* hexagonal MoO3 in P6_3: DFT-LDA calculated smallest direct gap 2.191 eV [measured: MoO3 (orthorhombic alpha-MoO3, Pnma): smallest direct gap = 3.2 eV (nanostructure, diffuse reflectance spectroscopy)]
* hexagonal Zr3RhZn3Ge2 in P-62m: PET-MAD-S 1.6 (machine-learned potential) formation energy -0.7 eV/atom
* tetragonal Ag2Rh5 in I4/mmm, [001] axis strained by +3%, remaining dimensions unchanged: DFT (PBEsol) lowest optical phonon at the zone centre (negative if imaginary) 60.78 cm⁻¹
* YZrPt in P4/nmm: PET-OMat-S (machine-learned potential) bulk modulus 84 GPa
* SrZrV2O8 in P-3m1: MS0 (remark: doubtful: it includes the strain energy of another functional's geometry) formation energy -3.0 eV/atom
* Zr3FeZn2 in P4/mmm: DFT (PBEsol) formation energy -0.3 eV/atom
* trigonal La3SeS2 in P-3m1, in the unit cell of Y3SeS2: DFT (PBEsol) density of states within about 0.2 eV of the Fermi level 0.469 states/eV per atom, Drude plasma energy (mean over directions) 5.726 eV, Drude plasma energy (in the basal plane) 5.715 eV, Drude plasma energy (along c) 5.749 eV, resistivity times mean free path, ρλ (mean over directions) 11.74 10⁻¹⁶ Ω m², resistivity times mean free path, ρλ (in the basal plane) 11.63 10⁻¹⁶ Ω m²
* monoclinic SrBiBS4 in C2/m: r2SCAN+D3(BJ)-ATM hole mass (harmonic mean over directions) 0.645 m_e
* NaLiSrBr4 in Cm: DFT (PBEsol) bulk modulus 12 GPa
* In2GaP3 in P3m1, -0.75% biaxial strain in the (0001) plane: GW (G0W0 from PBE) calculated smallest direct gap 1.153 eV
* AuCoP in P4/nmm: SOGGA formation energy -0.2 eV/atom
* monoclinic FeAsTe in P2_1/c, -3% [010] uniaxial strain: PET-OMat-S (machine-learned potential) energy relative to the unstrained cell 11.62 meV/atom, uniaxial stress, positive in tension -7.060 GPa
* trigonal HfPbS3Te in P3m1: rev-vdW-DF2 (remark: doubtful: it includes the strain energy of another functional's geometry) formation energy -0.9 eV/atom
* trigonal NiCu2Al3 in P-3m1: PBEsol+DMFT largest lasting moment of a d shell in the paramagnet 0.017 μB, largest instantaneous moment of a d shell 0.919 μB, mass enhancement of the quasiparticles 1.037
* tetragonal MnAlSi in I4mm: HSE06 hybrid DFT (remark: doubtful) hole mass (harmonic mean over directions) 1.092 m_e
* orthorhombic Mg2Rh3In in Cmmm, [100] axis strained by -2.25%, remaining dimensions unchanged: HSE06 hybrid DFT lowest optical phonon at the zone centre (negative if imaginary) 95.99 cm⁻¹
* trigonal Sc3InAl2N6 in P3m1: DFT (PBEsol) electron effective mass 0.40 m_e
* HfO2 in Pca21, -3% uniaxial strain along [010]: HSE06+BSE refractive index at 589 nm with excitons 2.255 [measured: unstrained HfO2 (phase not stated): refractive index = 1.95 (infrared)]
* rutile GeO2 in P4_2/mnm: HSE06 hybrid DFT lattice constant a 4.409 Å, lattice constant c 2.862 Å, density 6.247 g/cm³, mean distance to the nearest neighbour 1.872 Å, shortest distance from O to its first shell of neighbours 1.872 Å, longest distance from O to its first shell of neighbours 1.910 Å [measured: a = 4.4, c = 2.9 Å (tetragonal), density = 6.229 g/cm³ (tetragonal)]
* tetragonal W2VMo3Cr2 in I4mm: MACE-MPA-0 (machine-learned potential) volume 15 Å³/atom
* monoclinic PbZnSeTe in Cc: PET-OMAD-S (machine-learned potential) bulk modulus 33 GPa
* orthorhombic Sr2ZnPAs in Cmc2_1: HSE06 hybrid DFT calculated band gap 1.2 eV
* MgHfIrAl in F-43m: rSCAN electron effective mass 1.24 m_e
* WZ AlAs: r2SCAN meta-GGA lattice constant a 4.005 Å, lattice constant c 6.589 Å, density 3.697 g/cm³, mean distance to the nearest neighbour 2.456 Å, mean distance from As to its 4 nearest neighbours 2.459 Å [measured: AlAs (F-43m): density = 3.7 g/cm³]
* rhombohedral Al7P2As5 in R3m: r2SCAN meta-GGA electron effective mass 0.32 m_e
* orthorhombic SrAgIn in Imm2: HSE12s density of states within about 0.4 eV of the Fermi level 0.471 states/eV per atom
* cubic RuPtGaGe in F-43m: DFT (PBEsol) volume 14 Å³/atom
* CoSi2Al6 in P-62m: HSE06 hybrid DFT (remark: doubtful: it includes the strain energy of another functional's geometry) formation energy -0.1 eV/atom
* Sn2AsSe in R-3m, on the lattice of Sn2AsTe: SevenNet-0 (machine-learned potential) (remark: without LO-TO splitting) highest zone-center phonon 114 cm-1
* tetragonal Mg2CuAlSe4 in I-42m, +3% equibiaxial strain in (100): SOGGA (remark: without LO-TO splitting) highest zone-center phonon 344 cm-1
* trigonal B3PAsSb in P3m1: HSE06 hybrid DFT calculated smallest direct gap 2.333 eV, hole mass (harmonic mean over directions) 0.260 m_e
* tetragonal Ba2LaNbO6 in I4/m, +1.6% [100] uniaxial strain: HSE06+BSE (remark: doubtful) binding energy of the lowest direct exciton 0.610 eV, refractive index at 589 nm with excitons 2.234